PET-OMAD-S (machine-learned potential) gives InAuSe2 (R3m, no. 160) a C44 of 6.96 GPa, a ν (Hill average) of 0.384, an isotropic aggregate VP of 3.059 km s⁻¹, an aggregate shear-wave velocity VS of 1.330 km s⁻¹ and a Debye temperature ΘD from the average sound velocity of 148.6 K. MACE-MPA-0 (machine-learned potential) predicts that TaHf4C5 (I4/m, no. 87) has a C44 of 212.0 GPa and a ν (Hill average) of 0.209. SevenNet-0 (machine-learned potential) predicts that GeSi3C3Sn (R3m) has a C44 of 47.53 GPa. MACE-MPA-0 (machine-learned potential) predicts that ZrMgO3 (R-3, no. 148) has a C44 of 63.76 GPa, a ν (Hill average) of 0.288, an isotropic aggregate VP of 7.170 km s⁻¹, an aggregate shear-wave velocity VS of 3.911 km s⁻¹ and a Debye temperature ΘD from the average sound velocity of 566.1 K. SevenNet-l3i5 (machine-learned potential) gives AgLi3H4F8 (R-3m, no. 166) a C44 of 5.86 GPa, a maximum zone-centre phonon frequency ω_max of the modelled cell of 1597 cm-1 and an excess enthalpy over a mechanical mixture of R-3m AgHF2 and R-3m LiHF2 of 25.59 meV atom⁻¹. SevenNet-l3i5+D3(BJ) (machine-learned potential) gives InSiGeNbO8 (I-4m2, no. 119) a C44 of 58.60 GPa, a maximum zone-centre phonon frequency ω_max of the modelled cell of 904.6 cm-1, an excess enthalpy over a mechanical mixture of I-4m2 InSi2NbO8 and I-4m2 InGe2NbO8 of 4.945 meV atom⁻¹, a ν (Hill average) of 0.338, an isotropic aggregate VP of 7.492 km s⁻¹ and an aggregate shear-wave velocity VS of 3.711 km s⁻¹. PET-OMat-S (machine-learned potential) gives GaInLi3 (R3m, no. 160) a C44 of 23.42 GPa. r2SCAN meta-GGA gives β-Sn3N4 (P63/m) a C44 of 35.84 GPa, a ν (Hill average) of 0.362, an empirically predicted hardness HV of 5.791 GPa, an isotropic aggregate VP of 5.491 km s⁻¹, an aggregate shear-wave velocity VS of 2.555 km s⁻¹ and a Debye temperature ΘD from the average sound velocity of 335.5 K. As measured, Sn3N4 (Fd-3m) has a Vickers hardness of 11 GPa (load 1 N).